Crystal, Space group, Case, Method, Remark, Result, measured
GaAlNSb, Cm, "Cm-ordered, unlike-pair fraction 50%", DFT (r2SCAN), doubtful: a label or description may not fit the structure that was computed, density of states within about 0.4 eV of the Fermi level 0.179 states/eV per atom; energy relative to the Pmc21 order 22.02 meV/atom, -
Au2InPd7Sn2, Cm, -, DFT (PBEsol), -, density of states within about 0.4 eV of the Fermi level 0.432 states/eV per atom, -
CrSb2, Pnn2, "+2% uniaxial strain along [100], other dimensions held", DFT (PBEsol), -, "density of states within about 0.4 eV of the Fermi level 0.425 states/eV per atom; largest spin moment on one atom 2.544 μB; energy relative to the unstrained cell 4.057 meV/atom; uniaxial stress, positive in tension 2.926 GPa", "unstrained CrSb2 (marcasite, Pnnm): ordered moment = 1.94 μB (for Cr, neutron diffraction)"
Au8InSn2, C2/m, -, DFT (r2SCAN), -, density of states within about 0.4 eV of the Fermi level 0.314 states/eV per atom, -
Ru2Ir9Co, P4/mmm, at p = 1.5 GPa, DFT (r2SCAN), -, density of states within about 0.4 eV of the Fermi level 0.919 states/eV per atom; spin polarisation near the Fermi level -2.54 %; largest spin moment on one atom 1.977 μB, -
ordered SnS1.2Te0.8, P3m1, (0001) plane strained biaxially by -0.8%, r²SCAN+D3(BJ), -, "density of states within about 0.4 eV of the Fermi level 0.263 states/eV per atom; mean in-plane stress, positive in tension -0.919 GPa", -
La2CuP2O, C2/m, (001) plane strained biaxially by -1.5%, DFT (r2SCAN), -, "density of states within about 0.4 eV of the Fermi level 0.116 states/eV per atom; energy relative to the unstrained cell 6.441 meV/atom; mean in-plane stress, positive in tension -3.325 GPa", -
Pt5S2Se4Te4, P3m1, -, DFT-LDA, -, density of states within about 0.4 eV of the Fermi level 0.345 states/eV per atom, -
WCrPd6, Pmm2, -, DFT (PBEsol), -, density of states within about 0.4 eV of the Fermi level 0.835 states/eV per atom; largest spin moment on one atom 2.914 μB, -
Bi2Sn3Sb6, R3m, at p = 2 GPa, DFT (PBEsol), -, density of states within about 0.4 eV of the Fermi level 0.415 states/eV per atom, -
Zr4MoGa3, I4/mcm, at p = 16 GPa, DFT (PBEsol), -, density of states within about 0.4 eV of the Fermi level 0.832 states/eV per atom, -
ordered Cd0.4Hg0.2Mg0.4S0.8Se0.2, Imm2, -, DFT (r2SCAN), -, density of states within about 0.4 eV of the Fermi level 0.115 states/eV per atom, -
Y5NbZn6, Immm, -, hybrid DFT (HSE06), -, density of states within about 0.4 eV of the Fermi level 0.591 states/eV per atom, -
W2MoCo2Ni7, C2/m, -4.5% biaxial strain in the (010) plane, DFT (PBEsol), -, "density of states within about 0.4 eV of the Fermi level 1.001 states/eV per atom; energy relative to the unstrained cell 52.66 meV/atom; mean in-plane stress, positive in tension -10.55 GPa", -
RhCo3Ni2Ga6, I4/mmm, -, hybrid DFT (HSE06), -, density of states within about 0.4 eV of the Fermi level 0.216 states/eV per atom; spin polarisation near the Fermi level 0.98 %; largest spin moment on one atom 1.642 μB, -
Cu2CrSiSe4, Pmn21, +1.2% biaxial strain in the (100) plane, vdW-DF2, -, density of states within about 0.4 eV of the Fermi level 0.379 states/eV per atom; spin polarisation near the Fermi level 98.39 %; largest spin moment on one atom 3.585 μB, -
ordered Sr0.5Ca1.5IrAgN, Pmma, -, DFT (r2SCAN), -, density of states within about 0.4 eV of the Fermi level 0.367 states/eV per atom; energy relative to the Fmmm order -5.678 meV/atom, -
CaIrP, Pmc21, -, HSE03, -, density of states within about 0.4 eV of the Fermi level 0.472 states/eV per atom, -
Sr6TaO8, Fm-3m, (001) plane strained biaxially by -1%, DFT (PBEsol), -, "density of states within about 0.4 eV of the Fermi level 0.308 states/eV per atom; energy relative to the unstrained cell 2.016 meV/atom; mean in-plane stress, positive in tension -1.726 GPa", -
CoPt2, I41/amd, no spin, DFT (PBEsol), -, density of states within about 0.4 eV of the Fermi level 1.971 states/eV per atom, -
cubic PbMoO3, -, -, DFT (PBEsol), -, density of states within about 0.4 eV of the Fermi level 0.421 states/eV per atom, -
U2Co3Si, P63/mmc, -, OFR2, -, density of states within about 0.4 eV of the Fermi level 1.488 states/eV per atom; spin polarisation near the Fermi level 6.05 %; largest spin moment on one atom 0.234 μB, -
Zr3Ta5N6, C2/m, -, HSE12+SOC, -, density of states within about 0.4 eV of the Fermi level 0.295 states/eV per atom, -
Zr2ScFe2Cu, I4mm, -, DFT (PBEsol), -, density of states within about 0.4 eV of the Fermi level 0.740 states/eV per atom, -
LiAu2F4, Fd-3m, -, DFT (PBEsol), -, density of states within about 0.4 eV of the Fermi level 1.349 states/eV per atom, -
Ta6Al7, R-3m, uniaxial [11-20] strain of -3%, optPBE-vdW, -, "density of states within about 0.4 eV of the Fermi level 0.599 states/eV per atom; energy relative to the unstrained cell 11.99 meV/atom; uniaxial stress, positive in tension -8.083 GPa", -
Cs4CrGeBr12, R-3m, -, DFT-LDA, -, density of states within about 0.4 eV of the Fermi level 0.755 states/eV per atom; spin polarisation near the Fermi level 29.91 %; largest spin moment on one atom 2.355 μB, -
V3RuNi3Si5, R3m, -, BEEF-vdW, -, density of states within about 0.4 eV of the Fermi level 0.638 states/eV per atom; spin polarisation near the Fermi level -2.01 %; largest spin moment on one atom 0.399 μB, -
Mg6Ir4ZnCdSi4, Cm, -, DFT-LDA, -, density of states within about 0.4 eV of the Fermi level 0.237 states/eV per atom, -
Zr4Co3NiSi4, Pm, strained +1.5% in shear between [010] and [001], vdW-DF-cx, -, density of states within about 0.4 eV of the Fermi level 0.698 states/eV per atom, -
Rh2ZnPtBi8, I4/mmm, -, DFT-LDA, -, density of states within about 0.4 eV of the Fermi level 0.366 states/eV per atom, -
ordered Ta1.5Nb1.5W2Mo2, Cmmm, -, hybrid DFT (HSE06), -, density of states within about 0.4 eV of the Fermi level 0.532 states/eV per atom, -